First-principles data

## elemental antimony (space group I4/mmm)
GGA-PBEsol results
remark: doubtful: the cell is unstable against strain in DFT
elastic stiffness coefficient c11: 115.5 GPa
elastic stiffness coefficient c12: 37.37 GPa
elastic stiffness coefficient c13: 60.90 GPa
elastic stiffness coefficient c33: 59.69 GPa
elastic stiffness coefficient c44: -14.85 GPa

## ordered Hf₀.₅Zr₀.₅Li (space group P4mm)
WC results
ΔE_f: 0.10 eV/atom

## Pt-In compound Pt₃In (space group R3̄m)
HSE06 hybrid DFT results
calculated E_gap: 0.00 eV
expt.: Pt3In (Cu3Au type, Pm-3m): band gap = 0 eV (a metal, no gap)

## Sc-Rh-Sn compound Sc₂RhSn (space group P4/mmm)
optPBE-vdW results
ΔE_f: -0.78 eV/atom

## L12 TaIr₃ (space group Pm3̄m)
GGA-PBEsol results
intrinsic resistivity at 300 K: 7.9 μΩ·cm

## cubic antiperovskite Ca₃GeO, ε_[001] = +1.5%, uniaxial
GGA-PBEsol results
atomic volume: 20.5 Å3/atom
expt.: unstrained Ca3GeO (Pm-3m): volume = 21.14 Å³/atom (diffraction)

## BAl₆P₆As (space group R3m)
PET-OMAD-S (machine-learned potential) results
atomic volume: 19.5 Å3/atom

## ordered CuAl₀.₅Ga₀.₅S₀.₅Te₁.₅ (space group P1)
DFT-LDA results
remark: doubtful: it includes the strain energy of another functional's geometry
enthalpy of mixing ΔH_mix from the C2 end members Cu₂Al₂STe₃ and Cu₂Ga₂STe₃: 0.515 meV/atom

## Cd-Y-Ag compound CdY₂Ag (space group Fm3̄m)
AM05 results
electronic density of states near the Fermi level (within about 0.2 eV): 0.984 states/eV per atom
average v_F: 3.285 10⁵ m/s

## aluminium oxide (space group C2/m), lattice parameters set to Ga₂O₃ values
HSE06 hybrid DFT results
calculated smallest direct gap: 5.729 eV
expt.: unstrained Al2O3 (R-3c): band gap = 8.8 eV

## Cr-Ni compound CrNi (space group P4/mmm)
RPA@PBEsol results
remark: doubtful: it includes the strain energy of another functional's geometry
ΔE_f: 0.06 eV/atom

## PS (space group C2/c), under an applied pressure of 4 GPa
HSE06+D3 results
remark: without LO-TO splitting
top zone-centre optical mode: 500 cm⁻¹